Crystal; Space group; System; Method; Average volume per atom [Å³ per atom]; measured
Ni3Co2Fe; C2/m; -; PET-OMat-S (machine-learned potential); 11.0; -
CuSbCl4; P2/m; -; vdW-DF2; 26.0; -
Al4P2AsSb; Pmm2; -; GFN1-xTB (tight binding); 22.2; -
GeS (germanium(II) sulfide); R3m; -2% axial strain in the [0001] direction; DFT-PBE; 20.8; unstrained GeS (Pnma): volume = 20.54 Å³/atom (diffraction)
Ga3InP3Sb; Pmm2; -; PET-OMat-S (machine-learned potential); 24.1; -
Y2O2Se (yttrium oxyselenide); P-3m1; +2% axial strain in the [0001] direction; DFT-PBE; 17.7; -
GaIn5N6; Cm; -; DFT-PBE; 15.7; -
YAlO3 (yttrium monoaluminate); R-3c; -; PET-MAD-S 1.6 (machine-learned potential); 10.1; YAlO3 (P63/mmc): volume = 12.34 Å³/atom (diffraction)